B3 AlAs; r2SCAN+D3(BJ); mean atomic volume 22.6 Å^3/atom; vs observed: volume 22.67 Å³/atom (diffraction)
CaCdF4 (R-3m), +0.75% isotropic strain within the (10-10) plane; HSE06@PBE; calculated band gap 6.23 eV
B2 NiGa, -3% isotropic strain within the (110) plane; SevenNet-0 (machine-learned potential); strain energy per atom 14.22 meV/atom; mean in-plane normal stress in the tension-positive convention -6.617 GPa
Ba2PtH6 (Cmce); PET-MAD-S 1.6 (machine-learned potential); mean atomic volume 14.4 Å^3/atom
YW6P4Cl4 (P-1), -1.6% uniaxial strain along [010]; DFT-PBE; lattice constant a 6.566 Å; lattice parameter b 6.460 Å; c 6.604 Å; density ρ 8.669 g/cm³; average nearest-neighbor distance ⟨dNN⟩ 2.480 Å; minimum first-shell distance around W 2.438 Å
AsSbSTe2, 2D sheet, biaxial strain ε∥ = +2%; DFT-PBE; E_vac − E_CBM 4.47 eV
Al (Fm-3m); EAM (force field); polycrystalline shear modulus in the Voigt-Reuss-Hill approximation 32.23 GPa; VRH-averaged elastic modulus E 85.38 GPa; c11 116.6 GPa; c12 63.19 GPa; c44 36.56 GPa; vs observed: shear modulus 27 GPa (291 K), Young's modulus 70 GPa (bulk), C11 108.2 GPa (fcc), C12 60.7 GPa (fcc, single crystal), C44 28.5 GPa (single crystal, 293 K, ultrasonic)
GaAl2N3 (P3m1); PET-MAD-S 1.6 (machine-learned potential); enthalpy of formation -1.32 eV per atom
Sr2CuO3 (Immm); DFT (r2SCAN); electronic density of states near the Fermi level (within about 0.2 eV) 0.116 states/eV per atom
1T-ZrSe2 (P-3m1); rev-vdW-DF2; polycrystalline shear modulus in the Voigt-Reuss-Hill approximation 24.09 GPa; VRH-averaged elastic modulus E 58.18 GPa; c11 109.0 GPa; c12 22.18 GPa; c13 8.49 GPa
MgNiCr4O8 (F-43m); DFT-PBEsol (remark: doubtful: a reported test of magnetic order or of stability may not show what is said of it); net spin moment 0.92 μB per atom
In2SbAsSe3Te3, 2D sheet; DFT (LDA); VBM depth below vacuum 5.45 eV